Q: What does PET-MAD-S 1.6 (machine-learned potential) give for the cesium calcium iodide Cs2CaI4 (space group I4/mmm) (remark: without LO-TO splitting)?
A: The highest-frequency Γ mode without LO–TO splitting is 189 1/cm.

Task: estimate the PBE0-1/3 result for AgInSnTe3Se (space group P1) (remark: without LO-TO splitting).
Answer: highest-frequency Γ mode without LO–TO splitting 225 1/cm

Task: estimate the DFT-HSE06 result for HfZrCN (space group Pmm2) (remark: without LO-TO splitting).
Answer: highest-frequency Γ mode without LO–TO splitting 694 1/cm

Task: estimate the DFT-r2SCAN result for CaB2S4 (space group Cccm) (remark: without LO-TO splitting).
Answer: highest-frequency Γ mode without LO–TO splitting 800 1/cm

Q: What does DFT-r2SCAN give for ordered Si0.5Ge0.5 (space group P63mc) ((10-10) in-plane biaxial strain of +1%, no out-of-plane cell relaxation) (remark: without LO-TO splitting)?
A: The highest-frequency Γ mode without LO–TO splitting is 407 1/cm.
Measurements on Si0.5Ge0.5 (diamond-type random alloy, Fd-3m) find a highest zone-centre phonon of 490 cm⁻¹ (film, 300 K, Raman scattering).

Task: estimate the MACE-MPA-0 (machine-learned potential) result for Al2In2P3As (space group P3m1) (remark: without LO-TO splitting).
Answer: highest-frequency Γ mode without LO–TO splitting 415 1/cm

Task: estimate the DFT-r2SCAN result for delafossite PdCoO2 (space group R-3m) (+1.5% uniaxial strain along [0001]) (remark: without LO-TO splitting).
Answer: highest-frequency Γ mode without LO–TO splitting 691 1/cm
Experimentally, unstrained PdCoO2 (delafossite, R-3m) has a highest zone-centre phonon of 730 cm⁻¹ (single crystal).

Task: estimate the DFT-PBEsol result for Cu2HgGeS2Te2 (space group C2) (+1% (010) biaxial strain) (remark: without LO-TO splitting).
Answer: highest-frequency Γ mode without LO–TO splitting 325 1/cm

Task: estimate the DFT-PBEsol result for CrZnAl2 intermetallic (space group I-4m2) (in the WZnAl2 lattice) (remark: without LO-TO splitting).
Answer: highest-frequency Γ mode without LO–TO splitting 310 1/cm

Task: estimate the DFT-r2SCAN result for ordered Sn0.5Ge0.5O2 (space group I-4m2) (-1% (001) biaxial strain) (remark: without LO-TO splitting).
Answer: highest-frequency Γ mode without LO–TO splitting 841 1/cm

Task: estimate the DFT-HSE06 result for Cd2Ag3 intermetallic (space group Immm) (remark: without LO-TO splitting).
Answer: highest-frequency Γ mode without LO–TO splitting 136 1/cm

Q: What does PET-OMAD-S (machine-learned potential) give for ordered Mg0.6Zn0.4O (space group R-3m) (remark: without LO-TO splitting)?
A: The highest-frequency Γ mode without LO–TO splitting is 651 1/cm.

Task: estimate the DFT-PBEsol result for Ni5Al3 (space group Cmmm) (+2% biaxial strain in the (100) plane) (remark: without LO-TO splitting).
Answer: highest-frequency Γ mode without LO–TO splitting 402 1/cm

Q: What does DFT-HSE06 give for the cesium tin zinc telluride Cs2SnZn2Te4 (space group C2/m) (remark: without LO-TO splitting)?
A: The highest-frequency Γ mode without LO–TO splitting is 193 1/cm.

Q: What does DFT-r2SCAN give for CaSO4 (space group I41/amd) (remark: without LO-TO splitting)?
A: The highest-frequency Γ mode without LO–TO splitting is 1119 1/cm.
In the lab, CaSO4 (Cmcm) shows a highest zone-centre phonon of 1160 cm⁻¹ (Raman).

Task: estimate the DFT-PBEsol result for NbRu2Pt (space group P4/mmm) (+3.38% shear strain between [100] and [001]) (remark: without LO-TO splitting).
Answer: highest-frequency Γ mode without LO–TO splitting 227 1/cm

Q: What does DFT-HSE06 give for ordered Ga0.75Al0.25P0.25Sb0.75 (space group Pmm2) (remark: without LO-TO splitting)?
A: The highest-frequency Γ mode without LO–TO splitting is 376 1/cm.

Task: estimate the DFT-r2SCAN result for Cs3NbO2S2 (space group Imm2) (remark: without LO-TO splitting).
Answer: highest-frequency Γ mode without LO–TO splitting 826 1/cm

Q: What does MACE-MPA-0 (machine-learned potential) give for AlTiSiN (space group P63mc) (remark: doubtful: it relaxed to a cell whose proportions differ from the given one's by over 8%; without LO-TO splitting)?
A: The highest-frequency Γ mode without LO–TO splitting is 465 1/cm.

Q: What does PET-MAD-S 1.6 (machine-learned potential) give for La3Mg2Ga (space group P-3m1) (on the lattice of La3In2Ga) (remark: without LO-TO splitting)?
A: The highest-frequency Γ mode without LO–TO splitting is 207 1/cm.

Task: estimate the PET-OMat-S (machine-learned potential) result for IrAlCu2 intermetallic (space group P4mm) (remark: without LO-TO splitting).
Answer: highest-frequency Γ mode without LO–TO splitting 336 1/cm

Task: estimate the DFT-r2SCAN result for SrPtZn (space group P63/mmc) (remark: without LO-TO splitting).
Answer: highest-frequency Γ mode without LO–TO splitting 196 1/cm

Task: estimate the optPBE-vdW result for RbAuF6 (space group R-3m) (remark: without LO-TO splitting).
Answer: highest-frequency Γ mode without LO–TO splitting 587 1/cm

Q: What does MACE-MPA-0 (machine-learned potential) give for the magnesium bismuth oxide MgBiO3 (space group R-3) (+2% (10-10) biaxial strain) (remark: without LO-TO splitting)?
A: The highest-frequency Γ mode without LO–TO splitting is 503 1/cm.

Task: estimate the MACE-MPA-0+D3(BJ) (machine-learned potential) result for BrF5 (space group Cmc21) (at 4.5 GPa) (remark: doubtful: it relaxed to a cell whose proportions differ from the given one's by over 8%; without LO-TO splitting).
Answer: highest-frequency Γ mode without LO–TO splitting 665 1/cm

Q: What does DFT-r2SCAN give for ordered In0.25Al0.5Ga0.25As0.5Sb0.5 (space group Pm) (+0.75% (010) biaxial strain) (remark: without LO-TO splitting)?
A: The highest-frequency Γ mode without LO–TO splitting is 347 1/cm.

Q: What does HISS give for NiAgIn4 (space group P4/mmm) (at 1.5 GPa) (remark: without LO-TO splitting)?
A: The highest-frequency Γ mode without LO–TO splitting is 197 1/cm.

Task: estimate the DFT-PBEsol result for AuInGa2 (space group P4/mmm) (on the lattice of AuInSn2) (remark: without LO-TO splitting).
Answer: highest-frequency Γ mode without LO–TO splitting 113 1/cm

Q: What does DFT-PBEsol give for Ti2PtPdGa2 (space group P-6m2) (at 16 GPa) (remark: without LO-TO splitting)?
A: The highest-frequency Γ mode without LO–TO splitting is 332 1/cm.

Task: estimate the PET-OMAD-S+D3(BJ) (machine-learned potential) result for Sr3SbBr3 (space group Pm-3m) (remark: without LO-TO splitting).
Answer: highest-frequency Γ mode without LO–TO splitting 174 1/cm

Q: What does DFT-r2SCAN give for the gold lead chloride AuPbCl3 (space group Pm) (remark: without LO-TO splitting)?
A: The highest-frequency Γ mode without LO–TO splitting is 326 1/cm.

Task: estimate the DFT-PBEsol result for In4GaSb5 (space group Imm2) (-2.4% biaxial strain in the (001) plane) (remark: without LO-TO splitting).
Answer: highest-frequency Γ mode without LO–TO splitting 209 1/cm